DFT results

PBE+D3(BJ) run on γ-GaSe (R3m), As-on-Se substitution (site 1 of 2), (0001)-oriented, in-plane biaxial strain of -1%, 1 of 14 sites doped finished: unit-cell edge length a = 3.742 Å, unit cell dimension c = 23.47 Å, average distance from the dopant site to its 3 nearest neighbors = 2.422 Å, lattice volume change on a per-atom basis = -2.155 %
DFT-PBEsol run on AlGaIn3P5 (Imm2) finished: unit-cell edge length a = 4.031 Å, lattice constant b = 4.031 Å, unit cell dimension c = 28.57 Å, calculated density = 4.263 g/cm^3, average nearest-neighbor distance ⟨d_NN⟩ = 2.444 Å, shortest nearest-neighbor distance = 2.389 Å
DFT-r2SCAN run on Al7As5P2 (R3m), Sn-on-As substitution (site 4 of 5), substituted fraction x = 1/15 finished: unit-cell edge length a = 3.984 Å, unit cell dimension c = 68.79 Å, average distance from the dopant site to its 4 nearest neighbors = 2.611 Å, lattice volume change on a per-atom basis = 1.404 %
PBE+D3(BJ) run on MoS2Se2Ta (P-6m2), W-on-Mo substitution, substituted fraction x = 1/4 finished: unit-cell edge length a = 3.285 Å, unit cell dimension c = 12.37 Å, average distance from the dopant site to its 6 nearest neighbors = 2.429 Å, lattice volume change on a per-atom basis = 0.109 %
PBE+D3(BJ) run on S5Se3Sn4 (Pm) finished: unit-cell edge length a = 6.458 Å, lattice constant b = 3.732 Å, unit cell dimension c = 11.80 Å, calculated density = 5.091 g/cm^3, average nearest-neighbor distance ⟨d_NN⟩ = 2.624 Å, β angle of the conventional unit cell = 90.02 deg
DFT-r2SCAN run on AsCd2PSr (P4mm) finished: unit-cell edge length a = 4.420 Å, unit cell dimension c = 7.163 Å
DFT-PBEsol run on TeSO6 (R-3) finished: unit-cell edge length a = 4.646 Å, unit cell dimension c = 12.22 Å
DFT-PBEsol run on Se4TiZr, nanosheet finished: unit-cell edge length a = 3.605 Å, lattice constant b = 6.256 Å, thickness between the outermost atoms = 3.182 Å
DFT-PBEsol run on As3In5PSb (R3m) finished: unit-cell edge length a = 4.337 Å, unit cell dimension c = 53.22 Å, calculated density = 5.468 g/cm^3, average nearest-neighbor distance ⟨d_NN⟩ = 2.628 Å, shortest nearest-neighbor distance = 2.555 Å
DFT-PBE run on Na3Cl2I (P-3m1), Te substituting for I, 1 in 4 finished: unit-cell edge length a = 4.159 Å, unit cell dimension c = 10.59 Å, average distance from the dopant site to its 6 nearest neighbors = 3.167 Å, lattice volume change on a per-atom basis = -0.947 %
DFT-PBE run on Ru6Ga5Al (Pmmm), Cu substituting for Ru (next to 8 Ga), 16.7% Cu finished: unit-cell edge length a = 3.065 Å, lattice constant b = 6.051 Å, unit cell dimension c = 8.961 Å, average distance from the dopant site to its 8 nearest neighbors = 2.699 Å, lattice volume change on a per-atom basis = 0.279 %
DFT-r2SCAN run on BiInSr4 (P4mm) finished: unit-cell edge length a = 5.269 Å, unit cell dimension c = 8.872 Å, calculated density = 4.545 g/cm^3, average nearest-neighbor distance ⟨d_NN⟩ = 3.389 Å, average nearest-neighbor distance around Sr (CN = 12) = 3.930 Å
DFT-r2SCAN run on Al2Ga4NP5 (C2), Ge-on-Ga substitution (next to 1 N and 3 P), x_Ge = 12.5% (remark: doubtful: the cell may not be fully relaxed) finished: unit-cell edge length a = 5.333 Å, lattice constant b = 15.68 Å, unit cell dimension c = 5.317 Å, average distance from the dopant site to its 4 nearest neighbors = 2.303 Å, lattice volume change on a per-atom basis = 0.646 %
DFT-PBEsol run on GeSiSn (P1), In-on-Sn substitution (next to 3 Ge and 1 Si), substituted fraction x = 1/8 finished: unit-cell edge length a = 4.082 Å, lattice constant b = 7.279 Å, unit cell dimension c = 10.99 Å, average distance from the dopant site to its 4 nearest neighbors = 2.605 Å, lattice volume change on a per-atom basis = -0.429 %
DFT-PBEsol run on Ge8Mo3Ti (Pm) finished: unit-cell edge length a = 6.369 Å, lattice constant b = 3.416 Å, unit cell dimension c = 8.647 Å, calculated density = 8.092 g/cm^3, average nearest-neighbor distance ⟨d_NN⟩ = 2.586 Å, β angle of the conventional unit cell = 90.06 deg
DFT-PBE run on In2PSb, thin (11-20)-oriented layer, approximately 8 Å thick, indexed in the unit cell of the ordered structure finished: unit-cell edge length a = 6.932 Å, lattice constant b = 7.587 Å, average nearest-neighbor distance ⟨d_NN⟩ = 2.754 Å, thickness between the outermost atoms = 6.312 Å
DFT-PBE run on Ag2Sc (I4/mmm) finished: unit-cell edge length a = 3.566 Å, unit cell dimension c = 8.977 Å, calculated density = 7.585 g/cm^3, average nearest-neighbor distance ⟨d_NN⟩ = 2.930 Å, shortest nearest-neighbor distance = 2.930 Å [experiment: a = 3.519, c = 8.992 Å (MoSi2 type)]
DFT-r2SCAN run on GeSi8Sn3 (P31m), Sb-on-Si substitution (next to 1 Si and 3 Sn), x_Sb = 12.5% finished: unit-cell edge length a = 7.126 Å, unit cell dimension c = 6.779 Å, average distance from the dopant site to its 4 nearest neighbors = 2.747 Å, lattice volume change on a per-atom basis = 4.856 %
DFT-r2SCAN run on MgZn2O3 (Cm) finished: unit-cell edge length a = 11.77 Å, lattice constant b = 3.257 Å, unit cell dimension c = 7.642 Å, calculated density = 4.745 g/cm^3, average nearest-neighbor distance ⟨d_NN⟩ = 1.969 Å, β angle of the conventional unit cell = 104.0 deg
DFT-PBE run on GaInPSb (R3m), Zn-on-In substitution, substituted fraction x = 1/7 finished: unit-cell edge length a = 4.225 Å, unit cell dimension c = 21.46 Å, average distance from the dopant site to its 4 nearest neighbors = 2.541 Å, lattice volume change on a per-atom basis = -2.651 %
DFT-PBE run on C2GeSi3 (I-4m2) finished: unit-cell edge length a = 3.274 Å, unit cell dimension c = 14.97 Å
DFT-PBEsol run on AlCZr2 MAX phase (P63/mmc), N-on-C substitution, substituted fraction x = 1/8 finished: unit-cell edge length a = 3.285 Å, unit cell dimension c = 14.47 Å, average distance from the dopant site to its 6 nearest neighbors = 2.261 Å, lattice volume change on a per-atom basis = -0.723 %
DFT-PBEsol run on YAl2Ge2 (P-3m1) finished: unit-cell edge length a = 4.249 Å, unit cell dimension c = 6.533 Å [experiment: a = 4.205, c = 6.699 Å (diffraction)]
DFT-r2SCAN run on WTi3Si4 (Pmm2), Sc substituting for Ti (site 1 of 3), 1 in 12 finished: unit-cell edge length a = 3.031 Å, lattice constant b = 8.143 Å, unit cell dimension c = 4.846 Å, average distance from the dopant site to its 12 nearest neighbors = 2.838 Å, lattice volume change on a per-atom basis = 1.286 %
DFT-PBE run on MnO2 (P42nm), N-on-O substitution, substituted fraction x = 1/24 finished: unit-cell edge length a = 4.438 Å, unit cell dimension c = 2.863 Å, average distance from the dopant site to its 3 nearest neighbors = 1.858 Å, lattice volume change on a per-atom basis = 0.125 %
DFT-PBE run on Na2TaSbO6 (R-3) finished: unit-cell edge length a = 5.528 Å, unit cell dimension c = 13.65 Å, calculated density = 6.130 g/cm^3, average nearest-neighbor distance ⟨d_NN⟩ = 2.073 Å, average nearest-neighbor distance around Na (CN = 3) = 2.392 Å
DFT-PBEsol run on CaPdF6 (R-3), Lu substituting for Ca, 1 in 4 finished: unit-cell edge length a = 5.254 Å, unit cell dimension c = 14.53 Å, average distance from the dopant site to its 6 nearest neighbors = 2.136 Å, lattice volume change on a per-atom basis = 1.085 %
DFT-PBEsol run on Ba2LaO6Ta (R-3), Hf-on-Ta substitution, substituted fraction x = 1/4 finished: unit-cell edge length a = 6.133 Å, unit cell dimension c = 14.69 Å, average distance from the dopant site to its 6 nearest neighbors = 2.073 Å, lattice volume change on a per-atom basis = 0.614 %
DFT-PBEsol run on Fe4GeMgO8 (F-43m) finished: unit-cell edge length a = 8.398 Å
DFT-r2SCAN run on ThNi2B2C (I4/mmm), Co substituting for Ni, 1 in 10 finished: unit-cell edge length a = 3.684 Å, unit cell dimension c = 10.10 Å, average distance from the dopant site to its 4 nearest neighbors = 2.066 Å, lattice volume change on a per-atom basis = -0.200 %
DFT-PBE run on HfSnO4 (I41/amd), Sb substituting for Hf, 1 in 4 finished: unit-cell edge length a = 6.845 Å, unit cell dimension c = 6.933 Å, average distance from the dopant site to its 8 nearest neighbors = 2.310 Å, lattice volume change on a per-atom basis = 1.409 %
DFT-r2SCAN run on Al7Au3Lu (R-3c), Cd-on-Au substitution, substituted fraction x = 1/12 finished: unit-cell edge length a = 8.051 Å, unit cell dimension c = 20.86 Å, average distance from the dopant site to its 7 nearest neighbors = 2.682 Å, lattice volume change on a per-atom basis = 0.808 %